First-principles data

Crystal  Symmetry  Method  Remark  Result  expt.
AlHF2  C2/c  r²SCAN+rVV10  -  E_ST (hole) 1.82 eV; self-trapped hole level depth 4.51 eV  -
MgBeSe2  Pna21  HSE06 hybrid DFT  -  calculated E_g 4.16 eV  -
ThOTe (thorium oxytelluride)  P4/nmm  r2SCAN meta-GGA  -  mean atomic volume 24.4 A^3/atom  volume = 21.47 Å³/atom (diffraction)
Cs3MgICl4  I4/mcm  r²SCAN+rVV10  -  mean atomic volume 37.3 A^3/atom  -
Ba2RhTaO6  Fm-3m  Slack's formula on r²SCAN's elastic constants  -  Slack-model lattice thermal conductivity κ_L at 300 K 18.0 W/mK  -
CsLuO2  P21/m  r²SCAN+rVV10  -  mean atomic volume 18.8 A^3/atom  -
Ti4NbTe4  I4/m  r2SCAN meta-GGA  -  ΔH_f -0.77 eV per atom  -
(Na, Ge)-codoped SnS (10^19.42 and 10^20.7 cm⁻³, respectively) grown at 200 °C and an anion share of 1  -  Ours   (r²SCAN)  an upper limit  log10 of the number of compensating elementary charges per cm³ 12  -
ZrCu4Al8  I4/mmm  BEEF-vdW  -  density ρ 4.80 g/cm^3; Fermi-level density of states 0.35 per eV per atom  -
Zr3Mo2Si3  P63/mcm  r2SCAN meta-GGA  -  mean atomic volume 17.0 A^3/atom  -
Pb2HgCdF8  P4/mmm  r2SCAN meta-GGA  -  calculated E_g 2.70 eV  -
Ag3Al3(PO4)4  P-1  r2SCAN meta-GGA  -  density ρ 4.43 g/cm^3; decomposition energy (negative if stable) 76 meV per atom; cohesive energy 5.30 eV per atom  -